First-principles data

Bi3Se4Br [C2/m], +0.8% uniaxial strain along [010]
functional: DFT (PBEsol)
a: 20.37 Å
b: 4.090 Å
length of lattice vector c: 11.94 Å
ρ_calc: 7.547 g/cc
mean distance to the closest neighbouring atom: 2.812 Å
minimum first-shell coordination distance d_min of Se: 2.722 Å

Pb2ZrTiO6 [Amm2, #38]
functional: DFT (PBE)
a: 4.026 Å
b: 8.028 Å
length of lattice vector c: 8.881 Å
ρ_calc: 7.514 g/cc
mean distance to the closest neighbouring atom: 2.039 Å

YBiGa2O6 [R3, #146]
functional: DFT (PBE)
a: 5.523 Å
length of lattice vector c: 13.81 Å
ρ_calc: 7.284 g/cc
mean distance to the closest neighbouring atom: 2.044 Å

HfNb3N4 [P-6m2, #187]
functional: DFT (PBEsol)
a: 2.988 Å
length of lattice vector c: 11.00 Å
ρ_calc: 10.02 g/cc
mean distance to the closest neighbouring atom: 2.195 Å
minimum first-shell coordination distance d_min of Hf: 2.232 Å
distance from hafnium to the furthest atom in its first coordination sphere: 2.232 Å

Ag3Cu5O4 [Cm, #8]
functional: DFT (PBEsol)
a: 6.282 Å
b: 5.975 Å
length of lattice vector c: 9.172 Å
ρ_calc: 6.922 g/cc
mean distance to the closest neighbouring atom: 1.886 Å
angle between the a and c axes of the conventional cell: 100.6 deg

delta′-NbN [P63/mmc], +1.6% uniaxial strain along [1-100]
functional: DFT (r2SCAN)
a: 2.956 Å
length of lattice vector c: 5.835 Å
ρ_calc: 8.142 g/cc
mean distance to the closest neighbouring atom: 2.235 Å
minimum first-shell coordination distance d_min of Nb: 2.235 Å
distance from niobium to the furthest atom in its first coordination sphere: 2.243 Å
measured: unstrained NbN (δ', anti-NiAs type, P63/mmc): a = 2.968, c = 5.549 Å (298 K); unstrained NbN (δ, cubic, B1 (rock-salt), Fm-3m): density 8.47 g/cm³ (calculated from X-ray lattice constants)

L10 NiPd [P4/mmm, #123], P4/mmm-ordered, unlike-pair fraction 67%
functional: DFT (PBEsol)
a: 2.661 Å
length of lattice vector c: 10.67 Å
ρ_calc: 10.89 g/cc
mean distance to the closest neighbouring atom: 2.589 Å

MnFeNi2 [I-4m2], +3.6% biaxial strain in the (001) plane
functional: DFT (PBEsol)
remark: not the ground state
a: 3.618 Å
length of lattice vector c: 6.984 Å
ρ_calc: 8.287 g/cc
mean distance to the closest neighbouring atom: 2.514 Å
minimum first-shell coordination distance d_min of Fe: 2.514 Å
distance from iron to the furthest atom in its first coordination sphere: 2.559 Å

AuCuSn2 [P-3m1, #164]
functional: DFT (PBEsol)
a: 4.232 Å
length of lattice vector c: 5.238 Å
ρ_calc: 10.18 g/cc
mean distance to the closest neighbouring atom: 2.670 Å
measured: a = 4.26, c = 5.269 Å (single crystal, X-ray diffraction)

HfZrO4 [Pc, #7], -3% (001) biaxial strain
functional: DFT (PBE)
a: 5.011 Å
b: 5.061 Å
length of lattice vector c: 5.489 Å
ρ_calc: 8.048 g/cc
mean distance to the closest neighbouring atom: 2.044 Å
minimum first-shell coordination distance d_min of Zr: 2.008 Å

BaPd2P2 [P4/mmm]
functional: DFT (r2SCAN)
a: 4.275 Å
length of lattice vector c: 5.721 Å
ρ_calc: 6.547 g/cc
mean distance to the closest neighbouring atom: 2.617 Å
measured: a = 4.256, c = 5.647 Å (CeMg2Si2 type, powder)

KCu4As2 [R-3m, #166], +1.5% (0001) biaxial strain
functional: DFT (PBE)
a: 4.202 Å
length of lattice vector c: 26.00 Å
ρ_calc: 5.552 g/cc
mean distance to the closest neighbouring atom: 2.617 Å
minimum first-shell coordination distance d_min of Cu: 2.482 Å
distance from copper to the furthest atom in its first coordination sphere: 3.105 Å
measured: unstrained KCu4As2 (CaCu4P2 type, R-3m): a = 4.12, c = 25.956 Å

Ti3PtSi4 [Pm], +1% uniaxial strain along [001]
functional: DFT (PBEsol)
a: 4.910 Å
b: 3.702 Å
length of lattice vector c: 6.393 Å
ρ_calc: 6.447 g/cc
mean distance to the closest neighbouring atom: 2.460 Å
minimum first-shell coordination distance d_min of Ti: 2.489 Å

TaPF [P3m1, #156], -1% uniaxial deformation along [1-100]
functional: PBE+D3(BJ)
a: 3.215 Å
length of lattice vector c: 5.473 Å
ρ_calc: 7.782 g/cc
mean distance to the closest neighbouring atom: 2.322 Å
minimum first-shell coordination distance d_min of P: 2.432 Å
distance from phosphorus to the furthest atom in its first coordination sphere: 2.432 Å

B4N3As [Pmm2, #25], +1% (100) biaxial strain
functional: DFT (PBEsol)
a: 2.727 Å
b: 5.689 Å
length of lattice vector c: 3.933 Å
ρ_calc: 4.358 g/cc
mean distance to the closest neighbouring atom: 1.656 Å
minimum first-shell coordination distance d_min of B: 1.576 Å

W3MoSe4Te4 [Pmm2, #25], +1% uniaxial deformation along [001]
functional: PBE+D3(BJ)
a: 3.389 Å
b: 13.37 Å
length of lattice vector c: 5.923 Å
ρ_calc: 9.123 g/cc
mean distance to the closest neighbouring atom: 2.599 Å
minimum first-shell coordination distance d_min of Mo: 2.547 Å

GdPd [Cmcm], -1% uniaxial strain along [010]
functional: DFT (PBEsol)
a: 3.740 Å
b: 10.41 Å
length of lattice vector c: 4.521 Å
ρ_calc: 9.949 g/cc
mean distance to the closest neighbouring atom: 2.879 Å
minimum first-shell coordination distance d_min of Gd: 2.884 Å
measured: GdPd (Cmcm): a = 3.736, b = 10.55, c = 4.548 Å (diffraction, on the paper's own axes)

Mg8TbGdAu2 [Cmmm]
functional: PBE+U
a: 13.65 Å
b: 20.62 Å
length of lattice vector c: 4.001 Å

Ni3SeO6 [R3, #146]
functional: DFT (PBEsol)
remark: not the ground state
a: 4.972 Å
length of lattice vector c: 13.42 Å
ρ_calc: 6.085 g/cc
mean distance to the closest neighbouring atom: 1.909 Å
minimum first-shell coordination distance d_min of Se: 1.846 Å
distance from selenium to the furthest atom in its first coordination sphere: 1.931 Å

GaAlAs2 [P3m1, #156], -1.5% (0001) biaxial strain
functional: DFT (PBEsol)
a: 3.951 Å
length of lattice vector c: 19.94 Å
ρ_calc: 4.556 g/cc
mean distance to the closest neighbouring atom: 2.437 Å
minimum first-shell coordination distance d_min of As: 2.433 Å
distance from arsenic to the furthest atom in its first coordination sphere: 2.467 Å

SnGe3Si2N8 [Pm, #6]
functional: DFT (PBEsol)
a: 7.970 Å
b: 3.072 Å
length of lattice vector c: 8.073 Å
ρ_calc: 4.868 g/cc
mean distance to the closest neighbouring atom: 1.799 Å
angle between the a and c axes of the conventional cell: 119.4 deg

MgCdSe2 [P3m1, #156], -0.75% (11-20) biaxial strain
functional: DFT (PBE)
a: 4.299 Å
length of lattice vector c: 6.949 Å
ρ_calc: 4.366 g/cc
mean distance to the closest neighbouring atom: 2.612 Å
minimum first-shell coordination distance d_min of Cd: 2.656 Å
distance from cadmium to the furthest atom in its first coordination sphere: 2.669 Å

LuYZrTa [Pmm2, #25], -0.75% (001) biaxial strain
functional: DFT (r2SCAN)
a: 3.229 Å
b: 5.108 Å
length of lattice vector c: 5.934 Å
ρ_calc: 9.095 g/cc
mean distance to the closest neighbouring atom: 3.080 Å
minimum first-shell coordination distance d_min of Y: 3.192 Å

Fe4Hf4Ge7 [I4/mmm, #139]
functional: DFT (PBE)
a: 13.36 Å
length of lattice vector c: 5.139 Å